Calculated properties

cubic Cu1 O6 Sc1 Sr2 (space group No. 225) (on the lattice of Sr2ScAuO6) was studied in r²SCAN, where its density of states within about 0.2 eV of the Fermi energy equals 0.582 states/eV per atom.
cubic Co1 Cu1 Ir1 Ti1 (space group No. 216) was studied in vdW-DF-cx, where its density of states within about 0.2 eV of the Fermi energy equals 1.169 states/eV per atom, its average Fermi velocity equals 2.101 10⁵ m/s and its maximum spin magnetic moment on a single atom equals 0.481 Bohr magnetons.
Within DFT-LDA, tetragonal Cu1 Pd2 Sn1 (space group No. 123) (at 4 GPa) is found to have a density of states within about 0.2 eV of the Fermi energy of 0.393 states/eV per atom and an average Fermi velocity of 6.890 10⁵ m/s.
Within v2-sregTM, tetragonal Mo1 Ni1 V2 (space group No. 123) is found to have a density of states within about 0.2 eV of the Fermi energy of 1.278 states/eV per atom and an average Fermi velocity of 2.352 10⁵ m/s.
Mo2IrAg2Pt3 (space group Pmm2) (-3% uniaxial strain along [001], other dimensions held) was studied in r2SCAN+rVV10+SOC, where its density of states within about 0.2 eV of the Fermi energy equals 0.824 states/eV per atom.
tetragonal Al5 Fe1 Hf1 (space group No. 123) (-2.4% biaxial strain in the (110) plane) was studied in GGA-PBEsol (remark: doubtful: the average over energy may be far from the value at the Fermi level itself, and can even change the other way), where its density of states within about 0.2 eV of the Fermi energy equals 0.386 states/eV per atom.
Within BEEF-vdW, tetragonal Ge1 Nb1 Zr1 (space group No. 139) is found to have a density of states within about 0.2 eV of the Fermi energy of 0.490 states/eV per atom.
Within r²SCAN, La4PtSe3 (space group Cmmm) (-0.5% uniaxial strain along [010]) is found to have a density of states within about 0.2 eV of the Fermi energy of 0.690 states/eV per atom, a strain energy per atom of 0.248 meV per atom and an axial stress under uniaxial loading (tensile positive) of -0.534 GPa.
SnTaMoS6 (space group P3m1) was studied in M06-SX, where its density of states within about 0.2 eV of the Fermi energy equals 0.179 states/eV per atom.
Within rev-vdW-DF2, trigonal In1 V1 W1 (space group No. 156) (on the lattice of VWAl) is found to have a density of states within about 0.2 eV of the Fermi energy of 0.276 states/eV per atom and an average Fermi velocity of 4.983 10⁵ m/s.
Within GGA-PBEsol, LuNi4Ga2Al (space group R-3m) (-1% biaxial strain in the (10-10) plane) is found to have a density of states within about 0.2 eV of the Fermi energy of 0.502 states/eV per atom, a strain energy per atom of 1.551 meV per atom and an average in-plane normal stress (+ tensile, − compressive) of -1.830 GPa.
tetragonal Nb3 Se2 (space group No. 139) was studied in SCAN, where its density of states within about 0.2 eV of the Fermi energy equals 0.388 states/eV per atom.
TiO (space group P-62m) was studied in LAK, where its density of states within about 0.2 eV of the Fermi energy equals 0.092 states/eV per atom.
orthorhombic Au3 Ba2 Ge1 (space group No. 44) was studied in DFT-LDA, where its density of states within about 0.2 eV of the Fermi energy equals 0.488 states/eV per atom.
tetragonal La3 Lu1 Mg4 (space group No. 123) (+2.25% biaxial strain in the (001) plane, other dimensions held) was studied in rev-vdW-DF2, where its density of states within about 0.2 eV of the Fermi energy equals 1.135 states/eV per atom.
tetragonal Ag1 Al1 Ir1 Nb1 (space group No. 131) was studied in HSE, where its density of states within about 0.2 eV of the Fermi energy equals 0.261 states/eV per atom.
tetragonal Nb2 Se1 (space group No. 129) (+2% biaxial strain in the (001) plane) was studied in r2SCAN+D3(BJ), where its density of states within about 0.2 eV of the Fermi energy equals 0.560 states/eV per atom, its strain energy per atom equals 15.86 meV per atom and its average in-plane normal stress (+ tensile, − compressive) equals 6.627 GPa.
rhombohedral Hg2 Mn2 S1 Te3 (space group No. 160) was studied in r²SCAN (remark: not the ground state), where its density of states within about 0.2 eV of the Fermi energy equals 0.060 states/eV per atom, its spin polarisation near the Fermi level equals 52.19 % and its maximum spin magnetic moment on a single atom equals 4.411 Bohr magnetons.
Within GGA-PBEsol, orthorhombic Cu1 Ni1 Pd4 Sn2 (space group No. 47) (+4.5% shear strain between [010] and [001]) is found to have a density of states within about 0.2 eV of the Fermi energy of 0.402 states/eV per atom, a strain energy per atom of 7.306 meV per atom and a stress in shear of 3.496 GPa.
orthorhombic Pd3 Ta1 (space group No. 59) (on the lattice of TaNi3) was studied in HSE, where its density of states within about 0.2 eV of the Fermi energy equals 0.318 states/eV per atom.
Within GGA-PBEsol, rhombohedral Ge1 Pt4 Te5 (space group No. 166) (+2.4% biaxial strain in the (11-20) plane) is found to have a density of states within about 0.2 eV of the Fermi energy of 0.490 states/eV per atom, a strain energy per atom of 11.75 meV per atom and an average in-plane normal stress (+ tensile, − compressive) of 3.456 GPa.
LaMnGe (space group P4/nmm) (+1% uniaxial strain along [001]) was studied in BEEF-vdW, where its density of states within about 0.2 eV of the Fermi energy equals 0.850 states/eV per atom, its spin polarisation near the Fermi level equals -67.78 %, its maximum spin magnetic moment on a single atom equals 2.215 Bohr magnetons, its strain energy per atom equals 0.116 meV per atom and its axial stress under uniaxial loading (tensile positive) equals 0.302 GPa. When unstrained LaMnGe (P4/nmm) is measured, the ordered moment is 3.58 μB (for Mn, 2 K, neutron powder diffraction).
Within HSE, LiCuAg3Zn4 (space group Imm2) (+1.5% biaxial strain in the (010) plane) is found to have a density of states within about 0.2 eV of the Fermi energy of 0.229 states/eV per atom, a strain energy per atom of 3.269 meV per atom and an average in-plane normal stress (+ tensile, − compressive) of 2.314 GPa.
B2 PdAl (space group Pm-3m) was studied in r²SCAN, where its density of states within about 0.2 eV of the Fermi energy equals 0.299 states/eV per atom and its average Fermi velocity equals 11.02 10⁵ m/s.
Within r²SCAN, orthorhombic C2 Mn4 Pt1 Ta1 (space group No. 71) is found to have a density of states within about 0.2 eV of the Fermi energy of 0.547 states/eV per atom, a spin polarisation near the Fermi level of -10.01 % and a maximum spin magnetic moment on a single atom of 1.534 Bohr magnetons.
monoclinic Bi1 Co1 Hf3 (space group No. 11) was studied in DFT-LDA, where its density of states within about 0.2 eV of the Fermi energy equals 0.844 states/eV per atom.
cubic Cr6 Ir1 Rh1 (space group No. 200) (+2% biaxial strain in the (001) plane) was studied in r²SCAN, where its density of states within about 0.2 eV of the Fermi energy equals 1.485 states/eV per atom and its average in-plane normal stress (+ tensile, − compressive) equals 9.337 GPa.
Within vdW-DF-C09, Ti5MoRu4 (space group P4/mmm) is found to have a density of states within about 0.2 eV of the Fermi energy of 0.546 states/eV per atom.
Within HSE06+D3(BJ), HfZrTaSe6 (space group P3m1) (+1% biaxial strain in the (0001) plane, other dimensions held) is found to have a density of states within about 0.2 eV of the Fermi energy of 0.239 states/eV per atom.
La5TiSe4 (space group I4/m) was studied in GGA-PBEsol, where its density of states within about 0.2 eV of the Fermi energy equals 0.893 states/eV per atom, its spin polarisation near the Fermi level equals 13.21 % and its maximum spin magnetic moment on a single atom equals 1.795 Bohr magnetons.
cubic Al1 Fe7 (space group No. 225) was studied in GGA-PBEsol, where its density of states within about 0.2 eV of the Fermi energy equals 1.357 states/eV per atom, its spin polarisation near the Fermi level equals 6.32 % and its maximum spin magnetic moment on a single atom equals 2.131 Bohr magnetons.
Nb5S2 (space group I4/mmm) was studied in optB88-vdW, where its density of states within about 0.2 eV of the Fermi energy equals 0.757 states/eV per atom.